rev-vdW-DF2 predicts that Y5CSe4 (space group I4/m) has a calculated band gap Eg of 0.0 eV.
r2SCAN meta-GGA predicts that HfZrCu2Ga2 (space group #26) has a calculated band gap Eg of 0.0 eV.
HSEsol gives Li2ZnF4 (space group #74) a calculated band gap Eg of 7.5 eV.
HSE06 hybrid DFT gives CsN (space group #2) a calculated band gap Eg of 0.0 eV.
HSE06 hybrid DFT gives SrAl2Sb2O7 (space group #155) a calculated band gap Eg of 4.3 eV.
rev-vdW-DF2 gives BI3 (space group #176) a calculated band gap Eg of 2.5 eV.
r2SCAN meta-GGA predicts that Sr2CaWO6 (space group I4/m) has a calculated band gap Eg of 3.5 eV. Experimentally, Sr2CaWO6 (P21/c) has a band gap of 3.6 eV (powder, diffuse reflectance).
HSE06 hybrid DFT gives ZnGeO3 ilmenite a calculated band gap Eg of 4.4 eV.
HSE06 hybrid DFT gives Ba9Nb2O(CN2)N8 (space group P-1) a calculated band gap Eg of 2.8 eV.
r2SCAN meta-GGA predicts that Mo3Os2C (space group P4132) has a calculated band gap Eg of 0.0 eV.
r2SCANh predicts that Rb2Ta4O11 (space group #167) has a calculated band gap Eg of 4.6 eV.
HSE06 hybrid DFT gives Nd3TaO7 (space group #63) (remark: 4f levels left out) a calculated band gap Eg of 4.9 eV.
HSE06 hybrid DFT gives LuCuS2 (space group #194) a calculated band gap Eg of 2.8 eV.
HSE06 hybrid DFT gives Hg2Cd2ZnSe5 (space group #119) a calculated band gap Eg of 0.8 eV.
HSE06 hybrid DFT gives SrGaTaO5 (space group #15) a calculated band gap Eg of 5.2 eV.
HSE06 hybrid DFT predicts that Ag2GaAlTe4 (space group #82) has a calculated band gap Eg of 1.6 eV.